First-principles data

With r2SCAN+rVV10, we obtain for C9Fe3O9Te2 (P-1) (at 1.5 GPa) an average volume per atom of 15 Å³/atom. Measurements on C9Fe3O9Te2 (P-1) at ambient pressure find a volume of 17.23 Å³/atom (diffraction). Calculations on BaPtS6Te (P312, no. 149) with SCAN0 yield a computed energy band gap of 2.2 eV.